Computed values

marcasite-type RuSb<sub>2</sub>, biaxially strained by +1.5% in the (100) plane
functional: GGA-PBEsol
mean atomic volume: 21 Å³ per atom
expt.: unstrained RuSb2 (Pnnm): volume 21.05 Å³/atom (diffraction)

Hg3S2Te [P3m1]
functional: Stillinger-Weber (force field)
mean atomic volume: 28 Å³ per atom

orthorhombic Li<sub>6</sub>CoMnN<sub>4</sub> [I222], biaxially strained by -1.5% in the (001) plane
functional: GGA-PBEsol
remark: doubtful
mean atomic volume: 8 Å³ per atom

rhombohedral BiRuFe<sub>2</sub>O<sub>6</sub> [R3], at 5 gigapascals
functional: PET-OMat-S (machine-learned potential)
remark: not the ground state
mean atomic volume: 12 Å³ per atom